Simulation summary

formula, symmetry, case, method, remark, result, observed
In2GeSiO7, No. 8, -, DFT-PBE, -, heat of formation -1.90 eV/atom, -
silicon pyrophosphate, No. 176, (0001)-plane biaxial strain: +2%, DFT-PBEsol, -, perpendicular strain ε⊥ along the (0001) normal -0.540 %, -
SbBiSe2Te, -, nanosheet, WC, doubtful, E_vac − E_CBM 4.36 eV, -
Ba2FeSnO6, No. 123, -2.25% strain applied along the [001] axis, DFT-PBE, -, magnetization M 0.37 μB per atom, -
cubic sodium thioantimonate, -, -1% strain applied along the [111] axis, MACE-MPA-0+D3(BJ) (machine-learned potential), -, cell volume per atom 22.2 Å^3/atom, unstrained Na3SbS4 (P-421c): volume 23.39 Å³/atom (diffraction)
Ba2NdNbO6, C2/m, -, DFT-PBE, -, crystallographic density Dx 6.295 g/cm^3; mean nearest-neighbor separation 2.195 angstrom; lattice parameter along the a axis 10.53 angstrom; b-axis lattice constant 6.084 angstrom; unit-cell parameter c 6.132 angstrom; β angle of the conventional unit cell 125.3 degrees, "b = 6.045 Å (X-ray powder diffraction, on the paper's own axes); Ba2NdNbO6 (Fm-3m): density 6.534 g/cm³"
LuScAl2O6, No. 121, lattice fixed to that of LaScAl2O6, DFT-PBEsol, -, theoretical Eg 2.88 eV, -
In4Ga3AlN8, No. 81, (001)-plane biaxial strain: +1%, MACE-MPA-0 (machine-learned potential), -, energy relative to the unstrained structure 1.230 meV/atom; average in-plane stress (tensile positive) 1.441 GPa, -
Ti2PdPtSi4, No. 6, -, DFT-PBEsol, -, heat of formation -0.58 eV/atom, -
NaCd3, No. 221, -, DFT-PBEsol, without LO-TO splitting, top zone-centre optical mode 191 cm^-1, -
Sr3HfTi2O9, P-3m1, -3% biaxial strain in the (0001) plane, hybrid DFT (HSE06), -, theoretical Eg 3.74 eV, -
wurtzite Si0.5Ge0.5, No. 186, (11-20)-plane biaxial strain: -2.4%, GFN1-xTB (tight binding), -, lowest q = 0 optical phonon frequency ν_opt (minus sign if imaginary) 55.27 cm^-1, -